Calculated properties

rock-salt CaTe (Fm-3m) (+1.5% biaxial strain in the (110) plane) was studied in r²SCAN, where its computed VBM–CBM gap equals 1.9 eV. Measurements on unstrained CaTe (Fm-3m) find an optical gap of 4.1 eV.
kesterite-type Cu2ZnSnSe4 (-0.5% biaxial strain in the (100) plane) was studied in HSE06, where its computed VBM–CBM gap equals 0.9 eV. When unstrained Cu2ZnSnSe4 (I-4) is measured, the band gap is 1.0 eV.